Calculated properties

- Pb3SnSe2Te2 (Pmmm): r²SCAN lattice constant a 4.483 Å, b-axis length 6.325 Å, lattice constant c 8.969 Å, volumetric mass density 7.531 g/cm^3, average distance from each atom to its closest neighbor 3.152 Å
- SnSiGe$_{2}$ (R3m), uniaxial strain ε = +0.8% along [0001]: revTPSS atomic volume 25 Å³ per atom
- CoAg$_{2}$Al$_{3}$ (P3m1), spin-polarized, FM: WC DOS within ~0.4 eV of E$_{F}$ 0.569 states/eV per atom, spin polarisation near the Fermi level -27.71 %, largest local magnetic moment (spin contribution) 1.021 Bohr magnetons
- LiAuSb (P4$_{2}$22): PBEsol DOS within ~0.4 eV of E$_{F}$ 0.398 states/eV per atom, relative energy vs. F$\bar{4}$3m ordering 95.95 meV/atom
- Li$_{2}$PtOsO$_{6}$ (R$\bar{3}$), under biaxial strain of -1% in the (0001) plane: PBE lattice strain perpendicular to the (0001) planes 0.984 %
- ilmenite-type ZnTiO3 (R-3), +2.4% uniaxial strain along [11-20]: PBE lattice constant c 14.01 Å, volumetric mass density 4.986 g/cm^3, average distance from each atom to its closest neighbor 1.914 Å, shortest Zn–neighbor distance in the first coordination shell 2.026 Å, longest center-to-vertex distance in the Zn coordination polyhedron 2.368 Å, avg. transverse strain ε$_{T}$ -0.728 % [expt.: unstrained ZnTiO3 (R-3): density = 5.12 g/cm³ (298 K); unstrained ZnTiO3 (ilmenite, R-3): a = 5.08, c = 13.933 Å]
- Gd2O2Te (I4/mmm): r²SCAN calculated energy band gap 1.4 eV
- Ni$_{2}$NBr (P$\bar{4}$m2): revTPSS (remark: doubtful: it includes the strain energy of another functional's geometry) ΔH$_{f}$ 0.4 eV/atom
- Zr$_{2}$CSn MAX phase: PBE ΔH$_{f}$ -0.8 eV/atom
- palladium thiophosphate (Pd$_{3}$P$_{2}$S$_{8}$) (P$\bar{3}$m1), uniaxial strain ε = +1.5% along [1$\bar{1}$00]: PBE+D3(BJ) reciprocal of the direction-averaged inverse hole effective mass 1.242 m_e, total energy per atom referenced to zero strain 0.246 meV/atom, uniaxial stress (+ tensile, − compressive) 0.292 GPa
- YSc$_{5}$In$_{2}$N$_{8}$ (R3m), uniaxial strain ε = +1.5% along [11$\bar{2}$0]: r²SCAN+D3(BJ) calculated energy band gap 1.0 eV
- ω-columbium: PBEsol ⟨v$_{F}$⟩ 4.659 10⁵ m/s
- anatase titanium(IV) oxide (I4$_{1}$/amd), under +3% shear between [100] and [001]: PBE0 calculated energy band gap 4.4 eV [expt.: unstrained TiO2 (anatase, I41/amd): band gap = 3.2 eV]
- LiCo$_{2}$Sn (Fm$\bar{3}$m): r²SCAN bulk elastic modulus 141 GPa
- Tl3AsS3 (R3m), at 1 GPa: PBEsol atomic volume 25 Å³ per atom [expt.: Tl3AsS3 (R3m) at ambient pressure: volume = 26.41 Å³/atom (diffraction)]
- RuCrCoSi (F-43m): PBEsol ΔH$_{f}$ -0.3 eV/atom
- Fe$_{2}$PtNi (I4/mmm): PBEsol ΔH$_{f}$ -0.1 eV/atom
- ScY$_{2}$Al$_{3}$N$_{6}$ (P3m1), fixed ScIn$_{2}$Al$_{3}$N$_{6}$ cell: PBEsol reciprocal of the direction-averaged inverse hole effective mass 3.060 m_e
- stishovite (silicon(IV) oxide): LDA (remark: doubtful: it includes the strain energy of another functional's geometry) relative energy vs. the P1 polymorph -52.24 meV/atom
- HfZrO4 (P21/c): PBE ΔH$_{f}$ -3.5 eV/atom
- NbW$_{2}$MoSe$_{8}$ (Pmm2), uniaxial strain ε = +2% along [001]: rev-vdW-DF2 (remark: doubtful: the average over energy may be far from the value at the Fermi level itself, and can even change the other way) DOS within ~0.4 eV of E$_{F}$ 0.269 states/eV per atom
- Ga2AlAs3 (P3m1): PET-OMat-S (machine-learned potential) Hill shear modulus 39.41 GPa, VRH Young's modulus 97.52 GPa, elastic stiffness c11 121.2 GPa, elastic stiffness c12 35.95 GPa, elastic stiffness c13 28.48 GPa, elastic stiffness c33 128.2 GPa
- Cu$_{4}$Cd$_{4}$AsP$_{3}$ (P$\bar{4}$3m), fixed Cu$_{4}$Zn$_{4}$AsP$_{3}$ cell: PBE average distance from each atom to its closest neighbor 2.474 Å, average nearest-neighbor distance at the 10-coordinate Cd site 2.718 Å
- GaSc3N4 (P-43m): r²SCAN reciprocal of the direction-averaged inverse hole effective mass 2.430 m_e
- lead metastannate (PbSnO$_{3}$) (Amm2): GW (G₀W₀@PBE) calculated energy band gap 2.0 eV [expt.: PbSnO3 (Fd-3m): band gap = 2.8 eV (powder, UV-vis diffuse reflectance)]
- IrPtNi$_{2}$Si$_{4}$ (Pm): PBE atomic volume 14 Å³ per atom
- Mg$_{3}$Sn$_{2}$O$_{5}$ (Immm): MACE-MPA-0 (machine-learned potential) wavenumber of the lowest-lying optical phonon at the Brillouin zone centre (negative if imaginary) -26.74 cm^-1
- Ga$_{2}$AlAs$_{2}$Sb (P3m1): PBEsol ΔH$_{f}$ -0.2 eV/atom
- ZnTiIr$_{2}$ (Fm$\bar{3}$m), under biaxial strain of -1.6% in the (111) plane: PBE wavenumber of the lowest-lying optical phonon at the Brillouin zone centre (negative if imaginary) 162.2 cm^-1
- SiNbCN (R3m): PBEsol atomic volume 9 Å³ per atom
- HfZrSnSe$_{6}$ (P3m1): HSE06 calculated energy band gap 1.0 eV
- SbVSe$_{4}$ (P$\bar{6}$m2): PBE+D3(BJ) DOS within ~0.2 eV of E$_{F}$ 0.413 states/eV per atom, spin polarisation near the Fermi level -21.18 %, largest local magnetic moment (spin contribution) 0.943 Bohr magnetons